Crystal  Symmetry  System  Theory  Remark  Result  lab value
otherwise H-covered Si(110)  -  band of the antisymmetric Ge-Cl stretch of Cl bonded to Ge (2 modes per cell) at the reacting site after the step GeCl4(g) → GeCl3* + Cl* (at two bonded surface atoms (bare Si and bare Si)), 1.3 nm² cell  DFT (PBEsol)  not checked against measurements; the product may have lower forms; rough, from few k-points  infrared intensity (per cell, summed over both in-plane directions) 190 km/mol  -
O interstitial in the interfacial region of Al₂O₃ on Ga-terminated (001) GaAs  -  2.4 Å into the GaAs from interface 2, the lower cation-terminated (001) face of GaAs against Al2O3, bonded to 1 As + 1 Ga at charge 0, bonded to 4 Ga at charge -2  TASK  one site in one model; its depth differs with its charge; the same calculation in HSE06 missed its lab check  transition level above valence band of GaAs (0/-2) 1.49 eV  -
single Co adatom on Ta(110) with Ti in a quarter of its top layer  -  -  transition-state theory on PBEsol  not checked against measurements; functionals disagree on its spin; the added element's arrangement is assumed  rate per path of hopping in the easiest direction (25 °C) 110 s⁻¹; rate per path of hopping in the easiest direction (100 °C) 12000 s⁻¹; rate per path of hopping in the easiest direction (250 °C) 2.7e+06 s⁻¹; rate per path of hopping in the easiest direction (400 °C) 5.4e+07 s⁻¹  -
Pd cluster with 4 atoms on Ir(111)  -  lowest-energy 3D or upright configuration  r2SCAN+rVV10  -  shortest Pd-Pd distance within the cluster 2.59 Å; shortest distance to a surface Ir atom 2.61 Å; net Bader charge on the cluster 0.04 e; net Hirshfeld spin moment on the cluster 0.0 μB; adhesion energy against the free cluster frozen in this shape (positive if bound) 8.11 eV  -
ScAl₂  Fd3̄m  isolated 1.09 nm thick (111) slab, 9 atomic planes, Al termination top and bottom, bulk-truncated d12(Al–Sc) = 1.64 Å, 300 K, I ∥ [101̄]  PBEsol on rescaled r2SCAN geometries  not checked against measurements  ballistic conductance per width (Fermi level shifted by -0.2 eV) 8.56 G₀/nm; ballistic conductance per width (Fermi level shifted by -0.1 eV) 7.73 G₀/nm; ballistic conductance per width (Fermi level shifted by +0.1 eV) 6.51 G₀/nm; ballistic conductance per width (Fermi level shifted by +0.2 eV) 4.94 G₀/nm  -
SiHCl2 adsorbed on Ni-terminated δ-Ni2Si(100) (axes b < a < c) precovered with 2.9 PF3 per nm²  -  1.05 nm² cell  r2SCAN+rVV10//rev-vdW-DF2  the same calculation in rev-vdW-DF2 missed its lab check on clean surfaces; the layer rearranges into a higher form than its reference, and a lower one may exist  formation energy (against HCl(g), SiH4(g) and H2(g)) -3.48 eV; change in adsorption energy from the clean surface (positive if weaker) 0.28 eV  -
H₃O⁺-assisted cleavage of the Si–N bond of Si(OH)₃-NHSi(NH₂)₃ (a Si3N4 model cluster) by HF in water  -  associative mechanism, 3 additional explicit waters, preformed etchant complex at 1 mol/L  PBE0-D3(BJ)/SMD//B3LYP-D4  this method missed its lab check  Gibbs energy of the product complex relative to the separated reactants (25 °C) -86.9 kJ/mol  -
bare RuAl(110)  -  ordered monolayer of the phosphonic acid C11H26NO3P (R-PO(OH)2 → RPO3H* + ½ H2, R = 11-aminoundecyl)  r2SCAN+rVV10 on rev-vdW-DF2 geometries  not checked against measurements; r2SCAN+rVV10's magnetism here may be an artefact; a small difference, which magnifies errors  reaction energy per added molecule (on going from 3.19 to 3.99 per nm², negative if favourable) -2.5 eV  -
wurtzite aluminum nitride  -  technetium atom occupying an aluminum lattice site (Tc_Al), charge +1, spin 1/2, about Cs symmetry, nucleus: Tc with 4 N at 1.90 to 2.07 Å, part of the defect and with the most spin  r2SCAN on HSE06 geometries  -  net spin on the atom (in its Voronoi cell) 0.771 electrons  -
reaction Al(CH₃)₂ClF* → Al(CH₃)₂F* + Cl* on Al-terminated D023-ZrAl₃(110)  -  -  harmonic transition-state theory on optB88-vdW//rev-vdW-DF2  the same calculation in rev-vdW-DF2 missed its lab check on barriers; the barrier may be too low, as DFT didn't follow the whole path  log10 of the forward rate constant in s⁻¹ (200 °C) 6.6; log10 of the forward rate constant in s⁻¹ (300 °C) 7.6; log10 of the forward rate constant in s⁻¹ (400 °C) 8.3; log10 of the backward rate constant in s⁻¹ (300 °C, per site at unit coverages) 8.5  -
isolated Mn adatom on Rh(111) under 1.5% biaxial compressive strain  -  -  DFT (PBEsol)  the same calculation in r2SCAN+rVV10 missed its lab check on metal adatoms  adsorption energy from the free atom (negative if bound) -3.938 eV  -
β-silicon carbide  -  hydrogen atom occupying a carbon lattice site (H_C), defect charge of +3  r2SCAN + T-matrix  not checked against measurements; the defect's scattering is probably a little low; a charged defect's resonance can depend on the cell's size; rough, as an atom is too loosely held to be harmonic  lowest resonant phonon-scattering frequency (sharp or broad, from the scattering phase shifts) 4.6 THz  -
a-SiO₂ with 2.1 OSiMe3/nm² and 2.1 OH/nm²  -  etch step (*O)3Si(OH) + HF(g) + HF(g) → (*O)3SiF + HF(g) + H2O(g) (HF replacing OH, with a second HF as the proton's relay), reacting Si initially has O nearest neighbors at 1.60, 1.61, 1.62 and 1.65 Å and loses its bond to the one at 1.62 Å, 1.45 nm² cell  r2SCAN+rVV10  one patch of a glass that a learned potential made; one site of one small amorphous model  change in the cell's outward dipole (after the step, with any gaseous product gone, from the surface before the step) 0.13 e Å  -
HZO (HfZrO₄)  Pc  aluminum-yttrium pair (Al_Hf–Y_Hf), polar orthorhombic phase, Hf and Zr in alternate (001) planes, charge -2, atom: Al with 6 O at 1.90 to 2.05 Å, part of the defect  r2SCAN ΔSCF  such values missed their lab check, which had only other elements  core-level Al 2p binding-energy shift (relative to Al on Hf's site at charge -1) -0.24 eV; initial-state part of the Al 2p shift (relative to Al on Hf's site at charge -1) -0.25 eV; final-state (screening) part of the Al 2p shift (relative to Al on Hf's site at charge -1) 0.01 eV  -
amorphous 1:3:6 indium-gallium-zinc oxide  -  O atom (bonded to 1 Ga and 2 Zn; 3.69 Å from the defect) at interstitial H (charge +1; as a hydroxyl; nearest metals Ga at 2.5 Å, Zn at 2.6 Å, In at 3.0 Å, Zn at 3.0 Å and Zn at 3.1 Å)  r2SCAN meta-GGA  such values missed their lab check; a learned potential made the glass  quadrupole coupling C_Q of ¹⁷O 3.42 MHz; field-gradient asymmetry η 0.24  -
GaF3(01-12) at its fivefold site  -  ligand transfer F* + SiHCl(CH3)2 → Cl* + SiHF(CH3)2, which hands Cl to a top Ga atom (originally bonded to 5 F), 2.01 nm² cell  HSE06-D3(BJ)//r2SCAN+rVV10  not checked against measurements  energy of the most strongly bound state found (relative to the separated reactants) -1.92 eV  -
hydroxylated monoclinic HfO₂(1̄11) surface with terminal and bridging OH densities of 2.3 and 2.3 nm⁻², respectively  -  reaction O-H* + O-AlMe(OiPr)* → (O)2Al(OiPr)* + CH4 (later ligand exchange; following O-H* + AlMe2(OiPr) → O-AlMe(OiPr)* + CH4; the grafted Al is bonded to one O and one OH of the surface), surface cell area 1.31 nm²  HSE06-D3(BJ)//r2SCAN+rVV10  r2SCAN+rVV10 missed its lab check on barriers  activation barrier 1.78 eV; reverse barrier (from the adsorbed products) 1.07 eV  -
V_O–N complex near the o-HfO₂(100)/a-SiO₂ interface  -  offset 0.7 Å from interface no. 1 toward the interior of the orthorhombic HfO₂  HISS  one site in one model; not checked against measurements  binding energy (positive if bound) relative to a free N atom (charge +1 before and after) 3.89 eV; binding energy (positive if bound) relative to a free N atom (charge 0 before and after) 6.10 eV; binding energy (positive if bound) relative to a free N atom (Fermi level at the CBM of orthorhombic HfO2) 9.28 eV  -
PF₂ adsorbate on Ni₂Al₃(101̄1), Al-terminated  -  -  rev-vdW-DF2  some starts fell apart, so it may be short-lived  net Bader charge on the adsorbate -0.95 e; work function change on adsorption (one adsorbate per 1.21 nm²) 0.40 eV; highest harmonic wavenumber of the adsorbate 743 cm-1  -
Ta₃B₄  Immm  (010) single crystal, in-plane transport perpendicular to [100], fully diffuse surface scattering (p = 0)  r2SCAN + a Boltzmann size-effect model  not checked against measurements; its bulk resistivity comes from a calculation that missed its lab check  thin-film resistivity at 295 K (5 nm thick) 23.6 μΩ cm; thin-film resistivity at 295 K (10 nm thick) 17.5 μΩ cm; thin-film resistivity at 295 K (20 nm thick) 14.3 μΩ cm  -
the reaction AlH2(N(CH3)3)* → AlH(N(CH3)3)* + H* on Al/Cu-terminated η2-CuAl(001) (axes b < c < a)  -  -  r2SCAN+rVV10//rev-vdW-DF2  this method puts whole depositions too far uphill  reaction energy (each species adsorbed separately) 0.28 eV  -
reactant-complex minimum on the gas-phase potential energy surface for the oxidative addition Pt(CH₃)₂(CO) + H₂O → PtH(CH₃)₂(OH)(CO)  -  multiplicity: singlet  PBE0-D3(BJ)//ωB97X-D3(BJ)  not checked against measurements  enthalpy at 298 K relative to the separated reactants -59.0 kJ/mol  -
Co₂MoB₄  Immm  -  DFT (PBEsol)  -  lattice constant a 3.0055 Å; lattice constant b 3.0304 Å; lattice constant c 12.3468 Å  a = 3.013, b = 3.072, c = 12.524 Å (single crystal, 293 K, single-crystal X-ray diffraction, on the paper's own axes)
amorphous GaZnO_x (Ga/Zn = 1/1)  -  O atom (neighbours Ga at 1.88 Å (which has 4 O), Ga at 1.89 Å (4 O), Zn at 1.99 Å (4 O); 2.38 Å from the defect) at an O vacancy holding one H (charge +1; as H on metal; the missing O was bonded to 2 Ga and 2 Zn; nearest metals Ga at 1.8 Å, Ga at 2.1 Å, Zn at 2.4 Å, Zn at 2.4 Å and Zn at 3.5 Å)  r2SCAN meta-GGA  not checked against measurements; a learned potential made the glass; without the cell's charged background, about 0.2 eV higher per unit of positive charge; with the core hole its sign may differ  initial-state O 1s binding-energy shift (relative to its element's mean in the defect-free film) 0.42 eV; initial-state O 1s binding-energy shift (relative to the same atom without the defect) 0.62 eV  -